Computed values

VSe2 (P-3m1) / PBE+D3(BJ) / mean atomic volume: 18.8 Å^3/atom
LiLaTiO4 (P4/nmm) / r²SCAN / mean atomic volume: 12.3 Å^3/atom [observed: volume 12.28 Å³/atom (diffraction)]
LaYAl₂O₆ (R32) / SevenNet-0 (machine-learned potential) / mean atomic volume: 10.8 Å^3/atom
Sr₄Hf₂ZrTiO₁₂ (P4/m) / MACE-MPA-0 (machine-learned potential) / mean atomic volume: 13.6 Å^3/atom